Calculated properties

body-centered cubic K by DFT-r2SCAN → density of states N(E) averaged over approximately EF ± 0.2 eV 0.721 states/eV per atom, Fermi velocity averaged over the Fermi surface 8.695 10⁵ m/s, direction-averaged ωp 4.237 eV, bulk resistivity × MFP, directional mean 22.98 10⁻¹⁶ Ω m²; vs measured: plasma energy = 3.94 eV (from optical plasma edge, core polarisation neglected)
CaPb3 (Pm-3m, cubic) by r2SCAN+SOC → density of states N(E) averaged over approximately EF ± 0.2 eV 0.386 states/eV per atom
tetragonal ZrH2, -2.4% uniaxial strain along [100] by DFT-r2SCAN → density of states N(E) averaged over approximately EF ± 0.2 eV 0.235 states/eV per atom, Fermi velocity averaged over the Fermi surface 3.996 10⁵ m/s, direction-averaged ωp 3.678 eV, bulk resistivity × MFP, directional mean 18.30 10⁻¹⁶ Ω m², strain-induced change in total energy 2.502 meV/atom, σ (uniaxial, tension positive) -3.148 GPa
YRu2P2 (I4/mmm, tetragonal) by DFT (LDA) → density of states N(E) averaged over approximately EF ± 0.2 eV 0.365 states/eV per atom
NbSiAs (P4/nmm, tetragonal) by DFT-PBE → density of states N(E) averaged over approximately EF ± 0.2 eV 0.209 states/eV per atom
Ti (P6/mmm, hexagonal), -1.5% biaxial strain in the (0001) plane by DFT-PBE → density of states N(E) averaged over approximately EF ± 0.2 eV 0.952 states/eV per atom, Fermi velocity averaged over the Fermi surface 2.549 10⁵ m/s
LaSi2Ge2 (P-3m1) by WC → density of states N(E) averaged over approximately EF ± 0.2 eV 0.550 states/eV per atom
CuAl3 (P4/mmm, tetragonal) by DFT-PBEsol → density of states N(E) averaged over approximately EF ± 0.2 eV 0.295 states/eV per atom, Fermi velocity averaged over the Fermi surface 11.10 10⁵ m/s, direction-averaged ωp 9.371 eV, Drude ħω_p (ab-plane component) 9.879 eV, c-axis Drude plasma frequency 8.261 eV, bulk resistivity × MFP, directional mean 7.337 10⁻¹⁶ Ω m²
fcc Ca (Fm-3m, cubic), -4.5% biaxial strain in the (001) plane, other dimensions held by DFT (LDA) → density of states N(E) averaged over approximately EF ± 0.2 eV 1.212 states/eV per atom, Fermi velocity averaged over the Fermi surface 3.066 10⁵ m/s, direction-averaged ωp 2.779 eV, Drude ħω_p (ab-plane component) 2.846 eV, c-axis Drude plasma frequency 2.641 eV, bulk resistivity × MFP, directional mean 14.73 10⁻¹⁶ Ω m²
Li3Si (Pm-3m) by DFT-r2SCAN → density of states N(E) averaged over approximately EF ± 0.2 eV 0.491 states/eV per atom, Fermi velocity averaged over the Fermi surface 6.834 10⁵ m/s, direction-averaged ωp 7.103 eV, bulk resistivity × MFP, directional mean 8.102 10⁻¹⁶ Ω m²
HfNb2C (P63/mmc, hexagonal) by DFT-PBEsol → density of states N(E) averaged over approximately EF ± 0.2 eV 1.004 states/eV per atom
antiperovskite Ca3GeN by PW91 → density of states N(E) averaged over approximately EF ± 0.2 eV 0.744 states/eV per atom
Laves phase RbBi2, on the lattice of KBi2 by DFT (LDA) (remark: doubtful) → density of states N(E) averaged over approximately EF ± 0.2 eV 0.285 states/eV per atom
ZrTaNb2N4 (P4mm, tetragonal) by DFT-PBE → density of states N(E) averaged over approximately EF ± 0.2 eV 0.424 states/eV per atom
YB6 (Pm-3m) by DFT-PBEsol → density of states N(E) averaged over approximately EF ± 0.2 eV 0.121 states/eV per atom
rock-salt HfC (Fm-3m) by DFT-PBEsol → density of states N(E) averaged over approximately EF ± 0.2 eV 0.143 states/eV per atom, shear modulus (VRH average) 193.4 GPa, E_Hill 463.0 GPa, elastic stiffness constant C11 552.5 GPa, elastic stiffness constant C12 105.6 GPa, elastic stiffness constant C44 175.7 GPa; vs measured: shear modulus = 182 GPa (NaCl type, 298 K, sample density 11.94 g/cm3, not fully dense), Young's modulus = 400 GPa (293 K), C11 = 500 GPa, C12 = 114 GPa (B1 NaCl, 298 K), C44 = 180 GPa
lonsdaleite-type Sn by DFT-PBEsol (remark: doubtful) → density of states N(E) averaged over approximately EF ± 0.2 eV 0.053 states/eV per atom
rock-salt TaC (Fm-3m, cubic), +1% biaxial strain in the (001) plane, other dimensions held by DFT-PBEsol → density of states N(E) averaged over approximately EF ± 0.2 eV 0.320 states/eV per atom, Fermi velocity averaged over the Fermi surface 9.443 10⁵ m/s, direction-averaged ωp 8.191 eV, Drude ħω_p (ab-plane component) 8.191 eV, c-axis Drude plasma frequency 8.189 eV, bulk resistivity × MFP, directional mean 7.009 10⁻¹⁶ Ω m²; vs measured: unstrained TaC (Fm-3m): plasma energy = 7.9 eV (fit to optical phase data)
HfIr3 (Pm-3m, cubic), +2.4% biaxial strain in the (001) plane by DFT (LDA) → density of states N(E) averaged over approximately EF ± 0.2 eV 0.667 states/eV per atom, Fermi velocity averaged over the Fermi surface 5.288 10⁵ m/s, direction-averaged ωp 6.236 eV, Drude ħω_p (ab-plane component) 6.134 eV, c-axis Drude plasma frequency 6.435 eV, bulk resistivity × MFP, directional mean 7.782 10⁻¹⁶ Ω m²
Nb2CSi (P-6m2, hexagonal) by DFT-r2SCAN → density of states N(E) averaged over approximately EF ± 0.2 eV 0.391 states/eV per atom, Fermi velocity averaged over the Fermi surface 3.115 10⁵ m/s, shear modulus (VRH average) 73.37 GPa, E_Hill 197.1 GPa, elastic stiffness constant C11 272.6 GPa, elastic stiffness constant C12 218.1 GPa
Li (Fm-3m) by DFT (LDA) → density of states N(E) averaged over approximately EF ± 0.2 eV 0.505 states/eV per atom, Fermi velocity averaged over the Fermi surface 7.812 10⁵ m/s, direction-averaged ωp 6.578 eV, bulk resistivity × MFP, directional mean 9.416 10⁻¹⁶ Ω m²; vs measured: Li (Im-3m): plasma energy = 6.4 eV (Drude fit to optical data)
alpha-Sc, at 4.5 GPa by PW91 → density of states N(E) averaged over approximately EF ± 0.2 eV 1.873 states/eV per atom, Fermi velocity averaged over the Fermi surface 2.424 10⁵ m/s
β1-Cu3Al (Fm-3m, cubic), at 5 GPa by DFT-PBEsol → density of states N(E) averaged over approximately EF ± 0.2 eV 0.264 states/eV per atom, Fermi velocity averaged over the Fermi surface 11.75 10⁵ m/s, direction-averaged ωp 9.244 eV, bulk resistivity × MFP, directional mean 6.931 10⁻¹⁶ Ω m²
Ti2Mo3 (R-3m, rhombohedral) by DFT-PBEsol → density of states N(E) averaged over approximately EF ± 0.2 eV 0.940 states/eV per atom, direction-averaged ωp 4.362 eV, c-axis Drude plasma frequency 4.800 eV, bulk resistivity × MFP, directional mean 10.70 10⁻¹⁶ Ω m², in-plane ρλ product 11.46 10⁻¹⁶ Ω m², out-of-plane (c-axis) ρλ product 9.450 10⁻¹⁶ Ω m²